Simulation summary

We ran HSE06@PBE on GeN4SiZn2 (Pc) and found that its computed direct gap Eg,dir is 4.006 eV. When C2CrN3Zr4 (I4/mmm) is calculated with r2SCAN, the magnetization M is 0.3 μ_B/atom. When Cd2Pb2SnTe5 (R3m) (ε_biax = +1.5% in the (0001) plane) is calculated with PBEsol, the average volume per atom is 31 Å^3/atom. We ran MACE-MPA-0 (machine-learned potential) on Li2NbSe6Ta (R3) (remark: without LO-TO splitting) and found that its top zone-centre optical mode is 276 cm⁻¹. When Cr3GaN (Pm-3m) (fixed Co3GaN cell) is calculated with LDA, the N(E) within ~0.2 eV of EF is 0.910 states/eV per atom and the largest single-site spin moment (m_max) is 0.000 μB. We ran PBE+D3(BJ) on In2AlTe2S2 (P3m1) and found that its computed band-gap energy is 0.0 eV. We ran LDA+SOC on AgIn (P-6m2) and found that its N(E) within ~0.2 eV of EF is 0.318 states/eV per atom and its mean Fermi speed is 10.87 10⁵ m/s. When Nb2Pt3SSe9 (P3m1) is calculated with optB88-vdW (remark: doubtful: it includes the strain energy of another functional's geometry), the ΔHf is -0.5 eV atom⁻¹. When wurtzite aluminium arsenide (ε_biax = +1.5% in the (0001) plane) is calculated with GW (G0W0@LDA), the computed band-gap energy is 2.0 eV. Measurements on unstrained AlAs (zincblende, F-43m) find a band gap of 2.15 eV (300 K, indirect, excitonic gap, photoluminescence). We ran HSE06@PBE on AlGaO3 (R32) and found that its computed direct gap Eg,dir is 5.890 eV. In the lab, AlGaO3 (alloy, R-3c) shows a band gap of 6.45 eV (film, XPS energy-loss onset). We ran PBEsol on fluorite strontium dichloride (fixed BaCl2 cell) and found that its computed band-gap energy is 4.7 eV. Experimentally, unstrained SrCl2 (Fm-3m) has a band gap of 7.5 eV (Cl K and L2). We ran TPSS on rhombohedral Bi (R-3m) (remark: doubtful: the k-mesh, or the interpolation on it, may be too coarse) and found that its N(E) within ~0.4 eV of EF is 0.203 states/eV per atom. We ran SevenNet-0 (machine-learned potential) on fcc iridium (Fm-3m) (ε_biax = -0.75% in the (111) plane) and found that its average volume per atom is 14 Å^3/atom. As measured, unstrained Ir (Fm-3m) has a volume of 14.15 Å³/atom (diffraction). When thiogallate-type cadmium aluminum sulfide (ε_biax = -1.2% in the (110) plane) is calculated with SCAN, the computed direct gap Eg,dir is 3.417 eV. In experiments on unstrained CdAl2S4 (tetragonal, I-4), the band gap is 4.2 eV (approximate). We ran HSE03 on K2NbO6Sb (Pmm2) and found that its computed band-gap energy is 2.0 eV. We ran AM05 on cuprite dicopper oxide (+2.4% biaxial strain parallel to (001), zero out-of-plane strain) and found that its wavenumber of the lowest-lying optical phonon at the Brillouin zone centre (negative if imaginary) is 64.58 cm⁻¹. We ran LDA on GaAlN2 (Pm) and found that its ΔHf is -1.3 eV atom⁻¹. When Al3O6Ti (R3) (ε_biax = +2.25% in the (0001) plane) is calculated with MACE-MPA-0 (machine-learned potential), the energy relative to the unstrained structure is 13.53 meV per atom and the mean in-plane normal stress in the tension-positive convention is 10.22 GPa. When BiInN4Sc2 (P4/mmm) (ε_biax = +2% in the (001) plane) is calculated with PBEsol, the N(E) within ~0.2 eV of EF is 0.141 states/eV per atom, the energy relative to the unstrained structure is 10.15 meV per atom and the mean in-plane normal stress in the tension-positive convention is 6.143 GPa. When aluminum orthophosphate (AlPO4) (P2_1) (+3% biaxial strain parallel to (010), zero out-of-plane strain) is calculated with HSE06@PBE, the computed direct gap Eg,dir is 7.153 eV. We ran PBEsol on TaP (Fm-3m) (remark: without LO-TO splitting) and found that its top zone-centre optical mode is 282 cm⁻¹. Experiment gives TaP (I41md) a highest zone-centre phonon of 411 cm⁻¹ (single crystal, Raman at room temperature). We ran PET-OMat-S (machine-learned potential) on Fe2Ni5Pt (Pmmm) (ε_biax = -3% in the (001) plane) and found that its average volume per atom is 11 Å^3/atom. When GaN3ScY (P3m1) is calculated with PBEsol, the static dielectric constant ε0 is 50. When FePdPt2 (P4/mmm) is calculated with LDA (VWN) (remark: not the ground state), the N(E) within ~0.2 eV of EF is 1.246 states/eV per atom, the mean Fermi speed is 2.676 10⁵ m/s, the spin polarisation of the electronic states near the Fermi level is -44.18 % and the largest single-site spin moment (m_max) is 3.146 μB. We ran SevenNet-l3i5 (machine-learned potential) on O8Si3Sn (C2/m) and found that its average volume per atom is 9 Å^3/atom. We ran rev-vdW-DF2 on Ga2NP (P-3m1) (fixed Al2NP cell) and found that its computed band-gap energy is 0.0 eV. When caesium selenide (Cs2Se) (P6_3/mmc) is calculated with rVV10, the average volume per atom is 41 Å^3/atom. We ran HSE06 on zinc-blende ZnS (+0.8% strain applied along the [111] axis) and found that its computed band-gap energy is 3.1 eV. Experimentally, unstrained ZnS (zincblende, F-43m) has a band gap of 3.68 eV (300 K). When AlAsGaP (Pmm2) (ε_biax = -1.2% in the (010) plane) is calculated with GFN1-xTB (tight binding), the average volume per atom is 22 Å^3/atom. We ran PBEsol on beta-trisilicon tetranitride (P6_3/m) (-1.5% strain applied along the [0001] axis) and found that its directionally averaged hole effective mass (harmonic mean) is 1.053 m₀, its energy relative to the unstrained structure is 3.941 meV per atom and its σ_uniaxial (tensile > 0) is -7.538 GPa. When Cu2NiSn (Fm-3m) is calculated with PBEsol, the length of lattice vector a is 5.981 Å, the density is 9.451 g/cm^3 and the ⟨dNN⟩ is 2.590 Å. As measured, it has a = 5.958 Å (Cu2MnAl type). We ran PBEsol on GeNi3Si (Cmcm) and found that its length of lattice vector a is 3.248 Å, its lattice constant b is 10.94 Å, its cell length c is 6.848 Å, its density is 7.556 g/cm^3, its ⟨dNN⟩ is 2.320 Å and its shortest bond length from Ni to its first coordination sphere is 2.295 Å.